Computed values

delafossite CuInO2 in R-3m by DFT (LDA) (remark: without LO-TO splitting) → highest Γ-point phonon frequency 683 1/cm [measured: highest zone-centre phonon = 678 cm⁻¹ (3-layer polytype, powder, Raman)]
NbMoS2Se2 in P3m1, -1.2% biaxial strain in the (0001) plane by PBE+D3(BJ) → electronic DOS in a window of about ±0.2 eV centered on the Fermi energy 0.459 states/eV per atom, E(ε) − E(0) 4.314 meV per atom, half-trace of the in-plane stress tensor (compression negative) -2.826 GPa
1T-HfS2 in P-3m1, +2.25% shear strain between [1-100] and [11-20] by optB88-vdW → lowest q = 0 optical phonon frequency ν_opt (minus sign if imaginary) 133.3 1/cm
InGa2Al3N6 (indium gallium aluminum nitride) in P3m1, -1.6% biaxial strain in the (11-20) plane by DFT (PBEsol) → unit-cell parameter a 3.170 Å, unit-cell parameter c 15.39 Å, density 5.125 g/cm3, average distance from each atom to its closest neighbor 1.910 Å, distance from nitrogen to the closest atom in its first coordination shell 1.858 Å, largest N–ligand distance in the first coordination shell 2.154 Å
CrMoCN in R3m by PET-OMat-S (machine-learned potential) → lowest q = 0 optical phonon frequency ν_opt (minus sign if imaginary) 188.9 1/cm
Zr3Mo2N5 (zirconium molybdenum nitride) in R-3m by SCAN → electronic DOS in a window of about ±0.2 eV centered on the Fermi energy 0.480 states/eV per atom
CoCu in Pmmn by EAM (force field) → bulk modulus 135 GPa
ordered In0.25Ga0.625Al0.125N in P3m1, +0.8% biaxial strain in the (0001) plane by DFT (PBE) → unit-cell parameter a 3.317 Å, unit-cell parameter c 21.50 Å, density 5.814 g/cm3, average distance from each atom to its closest neighbor 1.980 Å, distance from aluminum to the closest atom in its first coordination shell 1.882 Å, largest Al–ligand distance in the first coordination shell 1.992 Å